Calculated properties

| compound | space group | system | functional | remark | result | measured |
|---|---|---|---|---|---|---|
| Cs3SbO4 | P21/m | - | r2SCAN | - | D_calc 4.78 g/cm³; decomposition energy ΔEd (compound minus competing phases) -168 meV/atom; cohesive energy of the solid 3.70 eV atom⁻¹ | - |
| Si-terminated 3C-SiC(111) covered with 1/3 ML each of H, OLi and SiH3 at −0.5% strain | - | - | PBEsol | - | reaction energy for surface grafting -0.618 eV per site | - |
| CdSO4 (anhydrous cadmium sulfate) | Cmcm | gap: HSE06, wavelength: 589, thickness: 500 | r2SCAN | - | calculated EP at the smallest direct gap 0.00 eV | - |
| delafossite CuGaO2 | R-3m | - | DD-r2SCANH with spin-orbit coupling | - | calculated VBM–CBM gap 2.90 eV | band gap 2.55 eV (powder, optical absorption) |
| threefold vacancy beside Al in polar HfO2 at Δμ(O) = −2 eV | - | - | HSE06 | - | thermodynamic trap depth for the first electron 1.74 eV; relaxation energy (1st e⁻) 1.18 eV; optical depth of the first trapped electron 2.91 eV; U_eff 0.237 eV; binding energy 1.33 eV | - |
| ThAuSi | P-6m2 | - | r2SCAN | - | mean atomic volume 22.3 Å^3/atom | volume 21.81 Å³/atom (diffraction) |
| PdAu2TiO6 | C2/m | - | HSE06 | - | calculated VBM–CBM gap 2.67 eV | - |
| 10^19.3 cm⁻³ Li-doped CdTe from growth at 1000 °C and anion share 0.9 | - | - | VASP (PBEsol) | - | log10 of the free hole concentration p in cm⁻³ 19.31; acceptor energy level 0.0498 eV; log₁₀ solid solubility (cm⁻³) 21.42; chemical potential excess over saturation -0.518 eV | - |
| IrPtSi3 | P-3m1 | (01-12) surface | r2SCAN | - | WF 4.71 eV | - |
| Ga knocked out of GaAs at −2.5% strain | - | - | PBEsol Born-Oppenheimer dynamics | - | displacement threshold 7.65 eV | - |
| GaAs doped to 10^19.22 cm⁻³ with zinc, grown at 650 °C in 10^−1 bar of hydrogen with the anion chemical potential a fraction 0.57 of the way from the anion-poor to the anion-rich limit, and subsequently annealed at 550 °C | - | - | VASP (PBEsol with hybrid band edges) | - | log10 of the free hole concentration p in cm⁻³ 19.22; acceptor energy level 0.0223 eV; log₁₀ solid solubility (cm⁻³) 19.69; chemical potential excess over saturation -0.178 eV | - |
| Si: silicon with 1 F, 3 Si and 1 H added, in charge state +2, structure 0fe618 | - | - | Our DFT code (PBEsol) | - | energy relative to the initial configuration -0.04 eV | - |
| Na3Li(CO3)2 | C2/m | - | r2SCAN | without LO-TO splitting | maximum zone-center phonon frequency (no LO-TO splitting) 1449 cm⁻¹ | - |
| LaThPa8 | P4/nmm | - | r2SCAN | - | enthalpy of formation 0.05 eV atom⁻¹ | - |
| TaBO4 | I41/amd | - | DD-r2SCANH with spin-orbit coupling | - | calculated VBM–CBM gap 5.96 eV | - |
| Y2GaSbO7 | Imma | ion: Cu, by: interstitial, directions: 1 | r2SCAN (on a learned potential's structures, which DFT didn't relax again where its forces were small, with any size correction from that potential's own relaxations) | - | Cu interstitial migration barrier 1.35 eV | - |
| La3CuGeS7 | P63 | - | r2SCAN | - | shear modulus of elasticity 34 GPa; tensile modulus 86 GPa | - |
| TiTeSe | P3m1 | anion: Se | optB86b-vdW | - | energy change on hydrolysis to give H2Se -0.14 eV per H₂O | - |
| Li2ZrI6 | R-3 | (0001) surface | r2SCAN+rVV10 | - | ionization potential (semilocal DFT) 6.50 eV; CBM depth below vacuum (semi-local functional) 4.50 eV | - |
| Ca3TeO6 | P21/c | - | r2SCAN | - | mean atomic volume 13.0 Å^3/atom | - |
| ordered GeSe0.5S0.5 | P21/m | - | r2SCAN+rVV10 | - | mean atomic volume 22.4 Å^3/atom | - |
| 10^18.5 cm⁻³ Li-doped CuI from growth at 250 °C and anion share 0.6 | - | - | VASP (PBEsol with hybrid band edges) | - | log10 of the free hole concentration p in cm⁻³ 18.59; acceptor energy level 0.150 eV; log₁₀ solid solubility (cm⁻³) 21.27; chemical potential excess over saturation -0.288 eV | - |
| LiAsF6 (lithium hexafluoroarsenate(V)) | R-3 | (01-12) surface | r2SCAN+rVV10 | - | ionization potential 10.67 eV | - |
| STF-type SiO2 (336 K, 8 bar) | - | pure xenon gas | Our DFT code (PBE-D4) | - | heat of adsorption 33.2 kJ/mol; intracrystal diffusional barrier 1.64 RT; log10(KH [mmol g⁻¹ bar⁻¹]) 1.73 | - |